First-principles data

Formula & Space group & Case & Functional & Result & experiment \\
\hline
sodium europium oxide NaEu2O3 & No. 71 & - & r²SCAN & volume 15.2 Å³ per atom & - \\
Be7BP3 & I213 & - & r²SCAN & theoretical density 2.22 g cm⁻³; E_coh per atom 4.07 eV atom⁻¹ & - \\
manganese chromium titanium oxide MnCrTiO4 & No. 76 & - & r2SCAN+U & theoretical density 4.65 g cm⁻³ & - \\
MnFeO4H2 & No. 4 & - & r²SCAN & maximum on-site magnetic moment 3.73 μ_B; magnetization 0.00 T; magnetic energy difference ΔE = E_other − E_FM (lowest-energy other order) -186 meV per magnetic atom & - \\
lithium mercury sulfide Li10Hg2S7 & No. 42 & - & HSE & theoretical E_gap 3.77 eV & - \\
strontium manganese phosphide Sr2MnP2 & No. 72 & - & GGA-PBE & theoretical density 3.89 g cm⁻³; decomposition energy ΔE_d (compound minus competing phases) 2 meV per atom; E_coh per atom 3.74 eV atom⁻¹ & - \\
lithium calcium fluoride Li3CaF5 & No. 63 & - & r²SCAN & theoretical density 2.97 g cm⁻³; decomposition energy ΔE_d (compound minus competing phases) 62 meV per atom; E_coh per atom 4.71 eV atom⁻¹ & - \\
MnAcAsO & No. 129 & - & r²SCAN & formation energy -2.18 eV atom⁻¹ & - \\
TbO(OH) & P-421m & - & r²SCAN & volume 10.6 Å³ per atom & - \\
Cr2MnC2 & Pnma & - & GGA-PBE & volume 8.6 Å³ per atom & - \\
ScMoO4 & I41/a & - & r²SCAN & theoretical E_gap 0.31 eV & - \\
calcium cobalt osmium boride CaCo2Os2B4 & No. 81 & - & GGA-PBE & formation energy -0.35 eV atom⁻¹ & - \\
monoclinic germanium arsenide & No. 12 & - & r2SCAN+D4 & theoretical density 5.14 g cm⁻³; decomposition energy ΔE_d (compound minus competing phases) -12 meV per atom & density 5.37 g/cm³ (SiAs type, directly measured density) \\
Be & P63/mmc & no spin & GGA-PBE & K_0 123 GPa & Be (hcp, P63/mmc): bulk modulus 115 GPa (powder, 300 K, X-ray diffraction under compression) \\
LuTaN2 & Fm-3m & - & r²SCAN & net magnetic moment μ 0.00 μB per atom & - \\
MnFe2TiO6 & R3 & - & r2SCAN+U & theoretical smallest valence-to-conduction band separation at the same k-point 1.92 eV & - \\